r2SCAN meta-GGA predicts that a sheet of GeS2 in P42/nmc (1 layer) has an ionization potential of 5.88 eV.
DFT (PBE) predicts that neutral antisite S on the Se sublattice (S(Se)) (next to 1 Hf and 2 Zr) in a sheet of ZrHf2S3Se3 (27-atom simulation cell) has an ionization potential of 5.86 eV.
DFT-LDA predicts that an atomically thin sheet of beta-gallium selenide in P63/mmc, No. 194 (number of layers: 2) has an ionization potential of 5.53 eV. Measurements on GaSe (P-6m2) find an ionisation energy of 5.4 eV (ultraviolet photoemission in ultrahigh vacuum).
HSE06@PBE predicts that the (100) facet of Ga3PAs2 in Imm2, No. 44 (7.9-Å-thick slab) has an ionization potential of 5.45 eV.
HSE06@PBE gives the (110) facet of B2 potassium chloride in Pm-3m, No. 221 (16.3-Å-thick slab) an ionization potential of 6.58 eV. Measurements on KCl (Fm-3m) find an ionisation energy of 8.6 eV (slow-electron absorption).
HSE06@PBE predicts that the (100) facet of AlGa2AsSb2 in Imm2, No. 44 (4.3-Å-thick slab) has an ionization potential of 5.26 eV.
PBEsol+D3(BJ) predicts that an atomically thin sheet of 1T-tin diselenide in P-3m1, No. 164 (number of layers: 4) has an ionization potential of 5.63 eV.
DFT-LDA gives the (001) facet of rock-salt lithium chloride (5.1-Å-thick slab) an ionization potential of 7.28 eV.
PBE+D3(BJ) gives an atomically thin sheet of 3R-tungsten disulfide in R3m, No. 160 (1 layer thick) an ionization potential of 5.69 eV. In the lab, WS2 (R3m) shows an ionisation energy of 5.74 eV (film, 1 layer).
DFT (PBEsol) predicts that the (110) facet of cubic boron nitride (9.0-Å-thick slab) has an ionization potential of 6.69 eV.
HSE06@PBE predicts that the (11-20) facet of AlInSb2 in P3m1, No. 156 (6.7-Å-thick slab) has an ionization potential of 5.28 eV.
HSE06 hybrid DFT gives a sheet of BiSb3Se2Te4 an ionization potential of 5.42 eV.
DFT (PBEsol) gives an atomically thin sheet of Ga3AlTe2SeS (remark: doubtful) an ionization potential of 5.43 eV.
DFT (PBEsol) gives the (100) facet of GaInSb2 in Pmn21, No. 31 (8.9-Å-thick slab) an ionization potential of 4.60 eV.
PBE+D3(BJ) gives an atomically thin sheet of Hf2Se3S in Cm, No. 8 (number of layers: 2) an ionization potential of 5.56 eV.
PBEsol+D3 predicts that the (110) facet of chalcopyrite AGSe in I-42d, No. 122 (4.2-Å-thick slab) has an ionization potential of 6.05 eV.
revPBE+D3(BJ) gives the (10-10) facet of wurtzite cadmium sulphide in P63mc, No. 186 (3.6-Å-thick slab) an ionization potential of 5.61 eV. Experimentally, CdS (P63mc) has an ionisation energy of 7.26 eV (photoemission).
HSE06 hybrid DFT gives a sheet of GeSb2SeTe3 in R3m (2 layers) (remark: doubtful: the k-points may have missed a band edge, or a crossing of bands) an ionization potential of 5.37 eV.
MS2 gives an atomically thin sheet of ZnPbSe2 in R3m, No. 160 (1 layer thick) an ionization potential of 6.14 eV.
PW91 predicts that the (11-20) facet of AlInAsSb in R3m, No. 160 (6.5-Å-thick slab) has an ionization potential of 4.84 eV.
PBE+D2 predicts that an atomically thin sheet of antimony triselenide (Sb2Se3) in Pnma, No. 62 (number of layers: 3) has an ionization potential of 4.96 eV. Experiment gives Sb2Se3 (orthorhombic, Pbnm setting, Pnma) an ionisation energy of 5.13 eV ((100) face, XPS valence band edge and secondary electron cut-off).
PBE+D3(BJ) gives an atomically thin sheet of Ga4TeSe2S in P2/m, No. 10 (number of layers: 2) an ionization potential of 5.24 eV.
PBE+D4 gives the (110) facet of zinc-blende cadmium selenide in F-43m, No. 216 (6.5-Å-thick slab) an ionization potential of 5.60 eV. Measurements on CdSe (wurtzite, P63mc) find an ionisation energy of 6.62 eV ((110) face, photothreshold).
DFT (PBE) predicts that the (100) facet of AlGa2In3P6 in C2, No. 5 (6.0-Å-thick slab) has an ionization potential of 5.39 eV.
vdW-DF2 predicts that the (11-20) facet of AlGaInN3 in P3m1, No. 156 (9.8-Å-thick slab) has an ionization potential of 5.58 eV.
rev-vdW-DF2 gives a sheet of HfSn2S5Se in Cm (1 layer) an ionization potential of 6.31 eV.
rev-vdW-DF2 predicts that a sheet of alpha-SnSe in Pnma (2 layers) has an ionization potential of 4.54 eV. In the lab, SnSe (orthorhombic (GeS-type, Pnma)) shows an ionisation energy of 4.92 eV ((100) face, XPS secondary cut-off).
HSE06 hybrid DFT predicts that the (11-20) facet of Al2MgN2 in R-3m, No. 166 (7.6-Å-thick slab) has an ionization potential of 4.32 eV.
AM05 gives the (11-20) facet of cadmium metaarsenate (CdAs2O6) in P-31m, No. 162 (7.3-Å-thick slab) an ionization potential of 7.43 eV.
DFT-LDA gives a (001) surface slab of cesium iodide (CsI) (around 8 angstroms thick, outermost cesium swapped out for rubidium) an ionization potential of 5.77 eV.
HSE06 hybrid DFT gives the (110) facet of rutile germania in P42/mnm, No. 136 (15.6-Å-thick slab) an ionization potential of 9.02 eV.
DFT (PBE) gives a (010) film of InAl2P3 (about 12 Å thick ({110} on the underlying cubic axes), with As for the outermost P) an ionization potential of 5.29 eV.